DFT results

Crystal & Symmetry & Case & Method & Remark & Result & experiment \\
\hline
beta-Y$_2$Si$_2$O$_7$ & - & +1% [010] uniaxial strain & PBE & - & lattice constant a 6.906 Å; lattice constant b 9.155 Å; lattice constant c 4.761 Å; density 3.906 g/cm³; mean distance to the nearest neighbour 1.757 Å; shortest distance from Y to its first shell of neighbours 2.264 Å & Y2Si2O7 (C2/m): a = 6.9, b = 8.98, c = 4.72 Å (on the paper's own axes); unstrained Y2Si2O7 (keiviite, monoclinic, thortveitite group, C2/m): density = 4.05 g/cm³ \\
cobalt zinc telluride (CoZnTe$_2$) & P$\bar{4}$m2 & - & PBEsol & - & lattice constant a 4.161 Å; lattice constant c 5.886 Å; density 6.183 g/cm³; mean distance to the nearest neighbour 2.519 Å; shortest distance from Zn to its first shell of neighbours 2.612 Å; longest distance from Zn to its first shell of neighbours 2.612 Å & - \\
Cu3Au-type La$_3$In & - & - & r2SCAN & - & lattice constant a 5.077 Å; density 6.745 g/cm³; mean distance to the nearest neighbour 3.590 Å & a = 5.075 Å (ordered Cu3Au type) \\
Sn$_2$Sb$_2$Te$_5$ & R3m & - & r²SCAN+rVV10 & - & lattice constant a 4.339 Å; lattice constant c 54.84 Å; density 6.234 g/cm³; mean distance to the nearest neighbour 3.014 Å; shortest distance from Te to its first shell of neighbours 2.965 Å; longest distance from Te to its first shell of neighbours 3.368 Å & - \\
CuSbS$_2$ & Amm2 & - & PBEsol & - & lattice constant a 3.502 Å; lattice constant b 3.542 Å; lattice constant c 11.91 Å; density 5.608 g/cm³; mean distance to the nearest neighbour 2.457 Å & CuSbS2 (chalcostibite, Pnma): density = 5.01 g/cm³ (calculated from X-ray cell) \\
WPCl & - & sheet & PBEsol & - & lattice constant a 3.113 Å; mean distance to the nearest neighbour 2.453 Å; height between the outermost atoms 3.351 Å; shortest distance from Cl to its first shell of neighbours 2.470 Å; longest distance from Cl to its first shell of neighbours 2.470 Å & - \\
lanthanum nickel titanium oxide (La$_2$NiTiO$_6$) & P4/mmm & at a pressure of 6 GPa & PBEsol & - & lattice constant a 3.845 Å; lattice constant c 7.569 Å; density 7.129 g/cm³; mean distance to the nearest neighbour 2.045 Å & - \\
Au-Cu-Sn compound AuCuSn$_8$ & C222 & +1% [010] uniaxial strain & PBE & doubtful: the k-mesh, or the interpolation on it, may be too coarse & lattice constant a 6.613 Å; lattice constant c 6.513 Å; density 7.882 g/cm³; mean distance to the nearest neighbour 2.824 Å; shortest distance from Sn to its first shell of neighbours 2.805 Å; longest distance from Sn to its first shell of neighbours 3.136 Å & - \\